[optB86b-vdW on r2SCAN geometries] rhodium aluminide [Pm-3m, no. 221]: ΔH_f = -1.1 eV atom⁻¹; vs experimental value: formation enthalpy -212.7 kJ/mol (powder, direct synthesis calorimetry)
[DFT (r2SCAN)] Nb4N3 [I4/mmm, no. 139]: ΔH_f = -1.1 eV atom⁻¹
[optB86b-vdW on r2SCAN geometries] AlMo3 [Pm-3n, no. 223]: ΔH_f = -0.2 eV atom⁻¹
[optB86b-vdW on r2SCAN geometries] ZrSi2 [Cmcm]: ΔH_f = -0.7 eV atom⁻¹; vs experimental value: formation enthalpy -162 kJ/mol